Simulation summary

## WO3(010) surface [Cc]
r²SCAN results
surface formation energy: 0.88 J/m^2

## InY3N [Pm-3m]
r²SCAN results
λ⟨ω²⟩ (r2SCAN, with any SOC correction): 162 meV²
logarithmic moment ω_log of the Eliashberg spectral function at the r2SCAN level, after any spin-orbit correction: 21.4 meV

## V6HfLi2N9 [P6_322]
r²SCAN results
remark: the magnetic order is undecided
maximum magnetic moment on an individual atom: 0.94 μB
magnetic polarization J: 0.02 T
magnitude of the spin polarisation of the Fermi-level density of states: 81 %
E(lowest non-FM order) − E(FM): 3 meV per magnetic atom

## thortveitite-type In2Ge2O7 [C2/m]
HSE06 results
volume: 13.0 A^3/atom
observed: volume = 12.54 Å³/atom (diffraction)

## Fe8Ta6HfSb7 [R3]
r²SCAN results
volume: 16.9 A^3/atom

## ThOBr2 [R3m], temperature: 300
Boltzmann equation in r²SCAN+rVV10 results
average κL at 300 K (BTE, r2SCAN): 5.04 W m⁻¹ K⁻¹
minimum over directions of the lattice thermal conductivity κl at 300 K from r2SCAN Boltzmann transport: 1.54 W m⁻¹ K⁻¹
ratio of the largest to the smallest principal lattice thermal conductivity at 300 K in r2SCAN with van der Waals interactions: 4.4
average frequency-normalised phonon broadening at 300 K from r2SCAN including dispersion interactions: 1.5 %
proportion of κL due to wave-like phonon tunnelling at 300 K (Boltzmann equation, r2SCAN): 1.00 %

## In2Mn2O7 [Fd-3m], temperature: 300
Boltzmann equation in PET-OMat, on a structure that the potential relaxed and DFT didn't results
off-diagonal fraction κOD/κL at 300 K (phonon Boltzmann transport, MLFF): 23.23 %
four-phonon scattering rate normalized to the total rate for heat-carrying phonons at 300 K (BTE with MLP force constants): 9.9 %
Λ50 at 300 K (phonon BTE, MLIP): 19.1 nm
κph(300 K) along a from Boltzmann transport with a machine-learned force field: 3.45 W m⁻¹ K⁻¹
κ_lat along the b axis at 300 K from the phonon Boltzmann equation with a machine-learned potential: 3.45 W m⁻¹ K⁻¹
lattice thermal conductivity along the c axis at 300 K (BTE, MLIP): 3.45 W m⁻¹ K⁻¹

## Si2Te3 [C2/m], temperature: 900, bands: hse06, carriers: electrons, doping: 19
AMSET without the carriers' screening of phonons (r²SCAN's bands fitted to HSE06's, with spin-orbit coupling) results
AMSET thermopower at n = 10¹⁹ cm⁻³ and T = 900 K: -571 uV/K
(S²σ)_max (n-type, T = 900 K, AMSET): 21.0 μW/(cm K²)
(S²σ)_max along the best-performing axis (n-type, T = 900 K, AMSET): 33.6 μW/(cm K²)
AMSET n-type PF_best/PF_worst at 900 K and the optimal doping for the best axis: 7.8
peak dimensionless figure of merit for electron carriers at 900 K with an assumed phonon thermal conductivity κph: 1.20

## Si2TeS3 [C2]
r²SCAN results
compression modulus: 26 GPa

## MgZnS2 [P-4m2]
r²SCAN results
volume: 21.1 A^3/atom

## Sc3Cu2AgSe6 [P31m], temperature: 900, bands: hse06, carriers: holes, doping: 19
strained cells' stresses (r²SCAN) results
longitudinal elastic constant supplied to AMSET: 104 GPa

## Ca5MgZn8O2N8 [P63mc], (0001) surface
r²SCAN results
surface formation energy: 0.62 J/m^2

## MoCa3N3 [P6_3/m]
r²SCAN results
volume: 17.6 A^3/atom

## Sn2Mg6Sr3Si3(11-23) surface [P6_3/m]
r²SCAN results
surface formation energy: 0.76 J/m^2

## Sn3Li8Na4P [Pm-3m]
r²SCAN results
magnetic moment per atom: 0.00 μB/atom

## Bi2PbPo4 [R-3m]
HSE06+D3 results
magnetic moment per atom: 0.00 μB/atom